MnIn2O4 (Fd-3m) was studied in PBE+U, where its magnetization M equals 0.00 μB per atom.

FeCoPt (C2/m) (+1% biaxial strain in the (100) plane) was studied in rSCAN, where its magnetization M equals 1.72 μB per atom.

Within GGA-PBE, L10 iron palladium is found to have a magnetization M of 1.64 μB per atom. When Fe0.5Pd0.5 (alloy, Fm-3m) is measured, the saturation moment per atom is 1.586 μB.

FeSbS4 (P-6m2) was studied in PBE+D3(BJ), where its magnetization M equals 0.28 μB per atom.